Computed values

- Ga5AlAs4Bi2 (P3m1, no. 156): r²SCAN volume 25.7 Å³/atom
- scandium aluminum nitride ScAl2N3 (Imm2, no. 44): PBEsol volume 11.6 Å³/atom
- GaAl2NP2 (Imm2, no. 44): PBEsol volume 16.7 Å³/atom
- MgSrNF (R3m, no. 160): PBEsol (remark: doubtful: two programs disagree under PBEsol) volume 17.6 Å³/atom
- L12 Ni3Sn (Pm-3m), +1.6% uniaxial strain along [001]: PET-OMAD-S (machine-learned potential) volume 12.5 Å³/atom; vs lab value: unstrained Ni3Sn (Pm-3m): volume = 13.03 Å³/atom (diffraction)
- radium lanthanum ruthenium oxide Ra2LaRuO6 (Fm-3m, no. 225): PBEsol (remark: not the ground state) volume 15.8 Å³/atom
- zinc hexafluorozirconate (R-3, no. 148), ε_[0001] = -0.8%, uniaxial: PBEsol volume 16.2 Å³/atom
- Ti-Co-Al compound TiCo4Al3 (I4/mmm, no. 139): EAM (force field) volume 13.5 Å³/atom
- indium monosulfide (Pnnm, no. 58), (100) in-plane biaxial strain of -1.2%: vdW-DF2 volume 28.1 Å³/atom; vs lab value: unstrained InS (Pnnm): volume = 23.29 Å³/atom (diffraction)
- γ′-GaSe (R-3m): r²SCAN+D3(BJ) volume 24.6 Å³/atom; vs lab value: GaSe (P63/mmc): volume = 24.13 Å³/atom (diffraction)
- magnesium hexafluoroantimonate (P-1, no. 2): HSE06+D3(BJ) volume 13.4 Å³/atom
- WSe3 (Pm-3m): SOGGA11 volume 30.2 Å³/atom
- chalcopyrite AgGaS2 (I-42d), +1.5% uniaxial strain along [001]: PET-MAD-S 1.6 (machine-learned potential) volume 21.6 Å³/atom; vs lab value: unstrained AgGaS2 (I-42d): volume = 21.30 Å³/atom (diffraction)
- Nb2AlC (R-3m), +1.5% biaxial strain in the (0001) plane: r²SCAN+D3(BJ) volume 14.9 Å³/atom
- Rh-Ga-Al compound Rh3Ga2Al (P4/mmm, no. 123): PET-OMat-S (machine-learned potential) volume 13.8 Å³/atom
- Cd3HgS3Te (Pmm2, no. 25): LDA volume 26.3 Å³/atom